Computed values

Within DFT-HSE06, orthorhombic lutetium phosphate (LuPO4) (space group Cmcm, no. 63) is found to have a computed lowest direct bandgap of 8.30 eV. Measurements on LuPO4 (I41/amd) find a band gap of 8.27 eV (approximate value). HfZrB4 (space group P6/mmm) was studied in G0W0@r2SCAN (remark: a lower bound), where its G0W0 electron lifetime at 2 eV equals 32.9 fs, its electron IMFP at 2 eV (G0W0) equals 25.6 nm, its G0W0 hole lifetime at 2 eV equals 32.9 fs and its hot-hole inelastic mean free path λh at 2 eV from one-shot GW equals 22.2 nm. beta-TaON (space group P21/c) was studied in r2SCANh (remark: without LO-TO splitting), where its highest phonon wavenumber at q = 0 (without LO–TO splitting) equals 860 cm⁻¹. When it is measured, the highest zone-centre phonon is 835 cm⁻¹ (powder, Raman at ambient conditions). monoclinic Li1 Mo3 N4 (space group Pc, no. 7) was studied in DFT-r2SCAN, where its compression modulus equals 269 GPa. monoclinic Ga2 K1 Te3 Tl1 (space group C2/m, no. 12) was studied in DD-r2SCANH with spin-orbit coupling, where its computed band gap Eg equals 1.11 eV. cubic Bi3 I1 Sr4 (space group Im-3m, no. 229) was studied in r2SCAN+rVV10, where its net magnetization equals 0.00 μB/atom. CsSbTe4 (space group C2/c) was studied in DFT-HSE06, where its computed lowest direct bandgap equals 1.04 eV and its computed electronic band gap Eg with SOC included equals 0.95 eV. NiAlGe (space group F-43m) was studied in DFT-r2SCAN, where its compression modulus equals 137 GPa. Within an independent-particle absorption spectrum (r2SCAN, shifted to HSE06's gap), orthorhombic Mn5 O12 Ti1 (space group Cmmm, no. 65) (gap: HSE06, wavelength: 193, thickness: 500) is found to have a computed optical absorption edge minus bandgap of 0.24 eV, an optical constant n at 193 nm of 2.37 and a Δn at 193 nm of 0.488. tetragonal Nb4 Ti1 (space group I4/m, no. 87) was studied in isotropic Eliashberg theory in r2SCAN, where its isotropic Eliashberg Tc equals 19.1 K. hexagonal manganese carbodiimide (MnCN2) (space group P63/mmc, no. 194) was studied in DFT-HSE06, where its computed lowest direct bandgap equals 3.80 eV. Within r2SCAN+U, monoclinic La2 O6 Ti1 V1 (space group P21/c, no. 14) is found to have a formation energy from the elements of -3.46 eV/atom.